Computed values

monoclinic HfZrRe$_2$Si$_2$ in No. 6 was studied in DFT-PBE, where its formation energy equals -0.77 eV/atom.
Experimentally, SrTiO3 (Pm-3m) has a highest zone-centre phonon of 546.1 cm⁻¹ (cubic perovskite, single crystal, 300 K, FTIR reflectivity). cubic SrTiO$_3$ in No. 221 was studied in DFT-PBEsol (remark: without LO-TO splitting), where its highest zone-center phonon equals 535 cm-1.
As measured, Hf3S5Se (alloy, P-3m1) has a band gap of 1.73 eV (300 K, optical absorption edge). Hf3S5Se in P3m1 was studied in HSE06@PBE, where its theoretical smallest direct gap equals 2.317 eV.
Within DFT-r2SCAN, tetragonal Pb$_2$TiMnO$_6$ in No. 123 is found to have a density of states within about 0.2 eV of the Fermi level of 0.138 states/eV per atom, a spin polarisation near the Fermi level of 69.60 % and a largest spin moment on one atom of 2.886 μB.
tetragonal HfZrO$_4$ in No. 115 (under biaxial strain of -1.2% in the (100) plane) was studied in PET-MAD-S 1.6 (machine-learned potential), where its energy relative to the unstrained cell equals 3.160 meV/atom and its mean in-plane stress, positive in tension equals -3.882 GPa.
tetragonal TbTe$_2$ in No. 129 (under biaxial strain of +0.75% in the (001) plane) was studied in DFT-PBEsol, where its volume equals 28.5 Å³/atom.
Within PBE+D3(BJ), trigonal Mo$_2$S$_2$SeTe in No. 156 ((0001)-plane biaxial strain: +3%, cell clamped out of plane) is found to have a mean distance to the nearest neighbour of 2.503 Å, a shortest distance from Mo to its first shell of neighbours of 2.429 Å and a longest distance from Mo to its first shell of neighbours of 2.719 Å.
orthorhombic CsRbSiBrI$_5$ in No. 44 (under biaxial strain of +2.4% in the (001) plane) was studied in HSE06@PBE, where its theoretical smallest direct gap equals 1.195 eV.
cubic SrB$_6$ in No. 221 was studied in AM05, where its lowest optical phonon at the zone centre (negative if imaginary) equals 158.1 cm⁻¹.
orthorhombic PdSn$_4$ in No. 68 (cell parameters taken from AuSn$_4$) was studied in PBE+rVV10L, where its theoretical band gap equals 0.00 eV.
tetragonal Na$_2$HCl in No. 127 was studied in DFT-PBE, where its density equals 1.808 g/cm³, its mean distance to the nearest neighbour equals 2.504 Å, its lattice constant a equals 6.724 Å, its lattice constant c equals 3.349 Å and its mean distance from the Na site to its 2 nearest neighbours equals 2.338 Å.
trigonal Co$_2$NiIn$_3$ in No. 164 was studied in LDA (VWN), where its density of states within about 0.2 eV of the Fermi level equals 0.684 states/eV per atom, its spin polarisation near the Fermi level equals -18.76 % and its largest spin moment on one atom equals 0.709 μB.
orthorhombic Ti$_3$Zn in No. 25 was studied in DFT-PBE, where its density of states within about 0.2 eV of the Fermi level equals 1.088 states/eV per atom and its mean Fermi velocity equals 1.432 10⁵ m/s.
Within GLLB-SC, rhombohedral Al$_2$O$_3$ in No. 160 (+2.4% axial strain in the [0001] direction) is found to have an electron effective mass of 0.41 m_e.
An ultrathin sheet of HfSn$_2$S$_5$Se (biaxially strained in plane by +1.5%) was studied in MACE-MPA-0 (machine-learned potential), where its energy relative to the unstrained cell equals 4.629 meV/atom and its mean in-plane stress, positive in tension equals 1.180 N/m.
Within DFT (LDA), AuGaS2 in P3m1 is found to have a volume of 20.6 Å³/atom.